Computed values

When As2BaCu2Sr [P-3m1, trigonal] is calculated with r2SCAN meta-GGA, the lattice constant a is 4.290 Å, the lattice constant c is 8.910 Å, the density is 5.869 g/cm³ and the mean distance to the nearest neighbour is 2.761 Å.

We ran r2SCAN meta-GGA on Ca2IrPdZn [Cm, monoclinic] and found that its lattice constant a is 7.054 Å, its lattice constant b is 8.683 Å, its lattice constant c is 4.153 Å, its density is 7.168 g/cm³, its mean distance to the nearest neighbour is 2.725 Å and its mean distance from Pd to its 10 nearest neighbours is 2.908 Å.

We ran r2SCAN meta-GGA on ordered Mg0.75Zn0.25O [Cmmm, orthorhombic] (pressure: 6 GPa) and found that its lattice constant a is 5.896 Å, its lattice constant b is 8.342 Å, its lattice constant c is 2.953 Å, its density is 4.626 g/cm³, its mean distance to the nearest neighbour is 2.073 Å and its shortest distance from O to its first shell of neighbours is 2.060 Å.

When ClKSSr [R3m, rhombohedral] is calculated with r2SCAN meta-GGA, the lattice constant a is 4.369 Å, the lattice constant c is 21.79 Å, the density is 2.686 g/cm³ and the mean distance to the nearest neighbour is 3.019 Å.

When B2NP [I-42d] is calculated with r2SCAN meta-GGA, the lattice constant a is 4.115 Å, the lattice constant c is 8.123 Å, the density is 3.216 g/cm³, the mean distance to the nearest neighbour is 1.715 Å, the shortest distance from N to its first shell of neighbours is 1.644 Å and the longest distance from N to its first shell of neighbours is 1.644 Å.

We ran r2SCAN meta-GGA on kesterite CZTSe [I-4, tetragonal] and found that its lattice constant a is 5.699 Å, its lattice constant c is 11.38 Å, its density is 5.634 g/cm³, its mean distance to the nearest neighbour is 2.440 Å, its shortest distance from Cu to its first shell of neighbours is 2.411 Å and its longest distance from Cu to its first shell of neighbours is 2.416 Å. As measured, it has a = 5.69 Å (polycrystal, X-ray diffraction) and a density of 5.671 g/cm³ (tetragonal, single crystal, grown by Bridgman method, X-ray density).

We ran HSE06+D3 on LuHAt2 [P63/mmc] (at 1 GPa) and found that its lattice constant a is 3.957 Å, its lattice constant c is 15.64 Å, its density is 9.332 g/cm³, its mean distance to the nearest neighbour is 2.714 Å, its shortest distance from H to its first shell of neighbours is 2.285 Å and its longest distance from H to its first shell of neighbours is 2.285 Å.

We ran r2SCAN meta-GGA on As4Ca3Cd2Cu2 [P-3m1, trigonal] ((11-20) in-plane biaxial strain of -2.25%) and found that its lattice constant a is 4.205 Å, its lattice constant c is 14.80 Å, its density is 5.558 g/cm³, its mean distance to the nearest neighbour is 2.650 Å, its shortest distance from Cd to its first shell of neighbours is 2.631 Å and its longest distance from Cd to its first shell of neighbours is 3.101 Å.

We ran r2SCAN meta-GGA on AsGa3InSb3 [Cm, monoclinic] (pressure: 3 GPa) and found that its lattice constant a is 6.179 Å, its lattice constant b is 5.405 Å, its lattice constant c is 10.69 Å, its density is 7.110 g/cm³, its mean distance to the nearest neighbour is 2.737 Å and its shortest distance from Ga to its first shell of neighbours is 2.627 Å.

We ran r2SCAN meta-GGA on Al2InN5Sc2 [R-3m, rhombohedral] ((0001) in-plane biaxial strain of -2.4%) and found that its lattice constant a is 3.011 Å, its lattice constant c is 38.23 Å, its density is 5.455 g/cm³, its mean distance to the nearest neighbour is 2.124 Å, its shortest distance from In to its first shell of neighbours is 2.271 Å and its longest distance from In to its first shell of neighbours is 2.271 Å.

When Al6N5P [P31m, trigonal] ((0001) in-plane biaxial strain of -1.2%) is calculated with r2SCAN meta-GGA, the lattice constant a is 5.529 Å, the lattice constant c is 5.194 Å, the density is 3.175 g/cm³, the mean distance to the nearest neighbour is 1.918 Å, the shortest distance from Al to its first shell of neighbours is 1.859 Å and the longest distance from Al to its first shell of neighbours is 1.960 Å.

We ran r2SCAN meta-GGA on BaCa4Mg [P4/mmm, tetragonal] and found that its lattice constant a is 4.110 Å, its lattice constant c is 15.20 Å, its density is 2.083 g/cm³, its mean distance to the nearest neighbour is 3.712 Å and its mean distance from Ca to its 13 nearest neighbours is 3.968 Å.

When AsGaInN [R3m, rhombohedral] is calculated with r2SCAN meta-GGA, the lattice constant a is 3.738 Å, the lattice constant c is 37.82 Å, the density is 5.952 g/cm³, the mean distance to the nearest neighbour is 2.195 Å, the shortest distance from In to its first shell of neighbours is 2.145 Å and the longest distance from In to its first shell of neighbours is 2.241 Å.

When Au3Pt2 [R-3m, rhombohedral] is calculated with r2SCAN meta-GGA, the lattice constant a is 2.840 Å, the lattice constant c is 35.46 Å, the density is 19.73 g/cm³, the mean distance to the nearest neighbour is 2.840 Å, the shortest distance from Au to its first shell of neighbours is 2.840 Å and the longest distance from Au to its first shell of neighbours is 2.925 Å.

We ran r2SCAN meta-GGA on CaPdAg4 [F-43m] and found that its lattice constant a is 7.724 Å, its density is 8.330 g/cm³ and its mean distance to the nearest neighbour is 2.882 Å.

When orthorhombic tridymite (silica) [C2221, orthorhombic] (pressure: 4.5 GPa) is calculated with HSE06 hybrid DFT, the lattice constant a is 4.643 Å, the lattice constant b is 8.611 Å, the lattice constant c is 7.850 Å, the density is 2.543 g/cm³, the mean distance to the nearest neighbour is 1.600 Å and the shortest distance from O to its first shell of neighbours is 1.593 Å. Measurements on SiO2 (C2221) find a = 5.034, b = 8.755, c = 8.212 Å (diffraction, on the paper's own axes). Measurements on SiO2 (α-tridymite, C2221) at ambient pressure find a density of 2.26 g/cm³.